Simulation summary

Formula  Symmetry  System  Method  Result  measured
B1 HfN  -  -  PBEsol  average volume per atom 11.4 Å³ per atom  volume 11.53 Å³/atom (diffraction)
magnesium zirconium tin oxide Mg2ZrSnO6  P4/mmm  -  HSE06@PBE  calculated band gap 2.03 eV  -
scandium indium nitride ScInN2  P4/mmm  +1.5% strain applied along the [001] axis  WC  directionally averaged hole effective mass (harmonic mean) 0.510 m_0  -
SnCO4  P2_1  -  PBEsol  crystallographic density D_x 4.734 g/cm³; average nearest-neighbor distance ⟨d_NN⟩ 1.587 Å; lattice constant a 4.932 Å; lattice parameter b 4.047 Å; c-axis lattice parameter 6.844 Å; lattice angle β of the conventional cell 90.69 deg  -